First-principles data

formula & space group & system & observed & method & remark & calculated band-gap energy [eV] \\
\hline
BaMg5Pt2 (010) & No. 71 & 8.2 Å thick & - & DFT-HSE06 & - & 0.00 \\
Mo2S3Se & No. 26 & isolated sheet, 4-layer slab & Mo2S3Se (alloy, P63/mmc): optical gap 1.79 eV (1 layer, photoluminescence) & N12-SX & - & 0.76 \\
ZrFe2Zn20 & Fd-3m & - & - & DFT-HSE06 & - & 0.00 \\
Ga2Mg3Bi3 & No. 69 & - & - & DFT-HSE06 & - & 0.00 \\
Co3Pt4Ni (100) & No. 139 & 5.7 Å thick & - & HISS & - & 0.00 \\
BaO3 (010) & No. 41 & 14.3 Å thick & - & DFT-HSE06 & - & 4.29 \\
RbSbTe2 & R3m & (11-20) surface, 4.4 Å film & - & DFT-HSE06 & - & 2.26 \\
Sc4Hf4Bi3As & No. 107 & - & - & DFT-HSE06 & - & 0.00 \\
RbBrF6 & R-3m & (11-20) surface, 3.9 Å film & - & DFT-PBEsol & - & 3.73 \\
LaAgOSe (100) & No. 129 & 10.2 Å thick & - & DFT-PBEsol & - & 0.86 \\
Cs2AgCoI6 & No. 164 & - & - & DFT (LDA) & - & 0.47 \\
Y2ZrAs3 (001) & No. 139 & 16.8 Å thick & - & DFT-r2SCAN & - & 0.00 \\
SiGeC4N8 & No. 215 & - & - & evGW@r²SCAN & doubtful: the step to a band edge, which was taken from another method's bands, may not hold here & 7.39 \\
Cd2Hg3STe4 & Cm & (010) surface, 9.0 Å film & - & DFT-PBEsol & - & 0.96 \\
MoPt3Pd3 (0001) & No. 176 & 4.5 Å thick & - & vdW-DF-cx & - & 0.00 \\
Co5GeSi4 & P4/m & (101) surface, 9.7 Å film & - & DFT-r2SCAN & - & 0.00 \\